At the PBE+U level, CdNiVO4 (Cmcm) shows a cell volume per atom of 13.2 Å³ per atom.

According to DFT (PBEsol), tetragonal BaCaNb<sub>2</sub>O<sub>6</sub> (P4/mmm) (-3% (001) biaxial strain) has a cell volume per atom of 12.6 Å³ per atom.

At the Vashishta (force field) level, zinc-blende InP (F-43m) (-0.5% uniaxial strain along [110]) shows a cell volume per atom of 25.2 Å³ per atom. As measured, unstrained InP (F-43m) has a volume of 25.27 Å³/atom (diffraction).

According to PW91, tetragonal AgGaS<sub>2</sub> has a cell volume per atom of 22.1 Å³ per atom. Experimentally, it has a volume of 21.15 Å³/atom (diffraction).

According to PET-OMat-S (machine-learned potential), W3Mo2N5 (Cm) (-0.5% biaxial strain in the (100) plane) has a cell volume per atom of 10.2 Å³ per atom.

According to PET-OMat-S (machine-learned potential), trigonal BaMg<sub>2</sub>Bi<sub>2</sub> (P-3m1) (-1.2% axial strain in the [0001] direction) has a cell volume per atom of 34.9 Å³ per atom. Experiment gives unstrained BaMg2Bi2 (P-3m1) a volume of 33.63 Å³/atom (diffraction).

At the r2SCAN meta-GGA level, Sn2ZrNbO6 (R3m) shows a cell volume per atom of 14.2 Å³ per atom.

According to AM05, 6H-SiC (P6<sub>3</sub>mc) (at 12 GPa, starting from the P63mc structure (form 2)) has a cell volume per atom of 9.9 Å³ per atom. In experiments on SiC (6-layer polytype, P63mc) at ambient pressure, the volume is 10.36 Å³/atom (diffraction).

At the DFT (PBEsol) level, orthorhombic ScAlNb<sub>2</sub>O<sub>8</sub> (C222) shows a cell volume per atom of 12.2 Å³ per atom.

According to DFT (PBEsol), trigonal Si<sub>2</sub>GeSn (P3m1) (-1.5% axial strain in the [1-100] direction) has a cell volume per atom of 23.7 Å³ per atom.

According to MACE-MPA-0+D3(BJ) (machine-learned potential), trigonal In<sub>3</sub>GaSe<sub>4</sub> (P3m1) has a cell volume per atom of 28.9 Å³ per atom.

At the DFT (PBE) level, K2InNiP2 (Cmce) shows a cell volume per atom of 24.2 Å³ per atom.

At the PET-OMAD-S (machine-learned potential) level, α-cristobalite SiO<sub>2</sub> shows a cell volume per atom of 14.8 Å³ per atom. In experiments on SiO2 (P41212), the volume is 14.11 Å³/atom (10 K, diffraction).

According to DFT (PBE), beta-Li<sub>3</sub>VO<sub>4</sub> (-1.6% axial strain in the [010] direction) has a cell volume per atom of 10.8 Å³ per atom. As measured, unstrained Li3VO4 (Pmn21) has a volume of 10.65 Å³/atom (diffraction).

According to vdW-DF2, SrAu5 (P6/mmm) has a cell volume per atom of 24.5 Å³ per atom. In experiments on SrAu5 (P6/mmm), the volume is 21.10 Å³/atom (diffraction).

According to PET-OMat-S (machine-learned potential), MnCo7 (P4/mmm) has a cell volume per atom of 11.0 Å³ per atom.